Calculated properties

the Hubbard-I limit (on PBEsol, with multiplets scaled as the lanthanides' are) run on BaNpO3 [Pm-3m] finished: valence state of the f-block ion (Hubbard-I limit) = 4, Hubbard-I charge-transfer energy Δ_CT (filled bands → f shell) = 1.6 eV
the Hubbard-I limit (on PBEsol, with multiplets scaled to measurement) run on YbSn intermetallic [P4/mmm, No. 123] finished: valence state of the f-block ion (Hubbard-I limit) = 2